Simulation summary

1. monoclinic Sn3Zn3SeTe5 [P2/m]: r²SCAN formation energy -0.24 eV/atom
2. trigonal Bi2Se3 (bismuth triselenide) [P31c], -1% biaxial strain in the (10-10) plane: HSE calculated smallest direct gap 1.234 eV [lab value: unstrained Bi2Se3 (tetradymite, R-3m): band gap = 0.27 eV (298 K)]
3. monoclinic C6H6S6 [P21/c], +2.4% uniaxial strain along [010]: HSE06+D3 volume 14.2 Å³/atom [lab value: unstrained C6H6S6 (P21/c): volume = 14.51 Å³/atom (293 K, diffraction)]
4. W3Si4 [I4/mmm]: r2SCAN+SOC formation energy -0.25 eV/atom
5. monoclinic Hf3N4 (hafnium(IV) nitride) [C2/m]: r²SCAN formation energy -1.99 eV/atom
6. Ge2Si11C [Imm2], +0.8% biaxial strain in the (100) plane: r²SCAN lattice constant a 3.784 Å, lattice constant b 3.744 Å, lattice constant c 37.65 Å, density 2.903 g/cm³, mean distance to the nearest neighbour 2.294 Å, shortest distance from C to its first shell of neighbours 2.117 Å
7. monoclinic Pb2CdZnSe4 [Pm], at 0.5 GPa: DSH calculated smallest direct gap 2.659 eV
8. Nb3Co [P4/mmm], on the lattice of Nb3Ru: v2-sregTM density of states within about 0.2 eV of the Fermi level 0.798 states/eV per atom, mean Fermi velocity 4.463 10⁵ m/s, spin polarisation near the Fermi level 24.04 %, largest spin moment on one atom 1.392 μB